DFT results

Li(NH3)I [Cmc21]
functional: HSE06
theoretical band gap: 5.24 eV

Ba2Hf7O16 [R-3]
functional: HSE06
theoretical band gap: 5.73 eV

AgHg2GaS4 [I-42m]
functional: DD-r2SCANH with spin-orbit coupling
theoretical band gap: 1.24 eV

Ag2CdSiS4 [I-42m]
functional: HSE06
theoretical band gap: 2.15 eV
measured: Ag2CdSiS4 (Pmn21): band gap = 2.56 eV (powder, diffuse reflectance)

CdGeAsP [I212121]
functional: HSE06
theoretical band gap: 1.13 eV

Cd4B6O13 [I-43m]
functional: HSE06
theoretical band gap: 4.20 eV

BaAg2MnV2O8 [P-3]
functional: r2SCAN+U
theoretical band gap: 2.56 eV

rutile SnO2 [P42/mnm]
functional: HSE06
theoretical band gap: 2.84 eV
measured: band gap = 3.6 eV (rutile, single crystal)

Sr6UO8 [Fm-3m]
functional: HSE06
theoretical band gap: 1.35 eV

Ag2InGaSe4 [I-4]
functional: HSE06
theoretical band gap: 1.19 eV
measured: AgGa0.5In0.5Se2 (alloy, I-42d): band gap = 1.4 eV (optical transmission edge)

Pb2TiO4 [Pnma], start: r²SCAN
functional: GW (G₀W₀@r2SCAN)
theoretical band gap: 3.92 eV

Mn16PdCr7O32 [P-1]
functional: HSE06
theoretical band gap: 2.12 eV

Cs16IF15 [Fm-3m]
functional: HSEsol
theoretical band gap: 6.52 eV

K2ZnGeO4 [Pca21]
functional: HSE06
theoretical band gap: 4.82 eV

Ca7CdTi16O40 [Fmm2]
functional: r2SCANh
theoretical band gap: 4.52 eV